Crystal	Space group	System	Functional	Remark	Result	experiment
InBNP	R3m	-	PBE+D3(BJ)	without LO-TO splitting	ω_max(Γ) 950 1/cm	-
Ta3NbSe10	Cm	-	SCAN	doubtful: it includes the strain energy of another functional's geometry	formation energy per atom -0.39 eV per atom	-
triclinic O₂Si	P1, No. 1	-1% (001) biaxial strain	PBE+D4	-	calculated direct band gap 5.672 eV	unstrained O2Si (P42/mnm): optical gap 8.75 eV (single crystal, 290 K, optical absorption threshold)
alpha-Ga2O3	R-3c	+3% biaxial strain in the (0001) plane, other dimensions held	WC	-	calculated direct band gap 2.186 eV	unstrained Ga2O3 (corundum, R-3c): smallest direct gap 5.32 eV
trigonal Ga₃InTe₄	P3m1, No. 156	-	PBE+D3(BJ)	doubtful: the gap is so narrow that the bands may be inverted	electron effective mass m* 0.35 m0	-
InGaAlP3	Imm2	-	GFN1-xTB (tight binding)	-	V/N 23.1 Å3/atom	-
monoclinic Ag₇CuNi₄Sn₄	Pm, No. 6	-1% (010) biaxial strain	DFT (LDA)	-	electronic DOS in a window of about ±0.4 eV centered on the Fermi energy 0.449 states/eV per atom	-
Fe3PtNi4	P4/mmm	-	MACE-MPA-0 (machine-learned potential)	-	formation energy per atom -0.10 eV per atom	-
Mo6C5	C2/m	-	SevenNet-0 (machine-learned potential)	-	formation energy per atom -0.12 eV per atom	-
hexagonal Al₂Sn	P6₂22, No. 180	-	DFT-r2SCAN	-	calculated bandgap energy 0.00 eV	-
SSe₅Sn₃	-	free-standing 2D crystal	revTPSS	-	electron effective mass m* 0.33 m0	-
K2CaC2O6	R-3m	-3% biaxial strain in the (0001) plane	PBEsol+D3	-	hole effective mass (harmonic mean over directions) 2.027 m0	-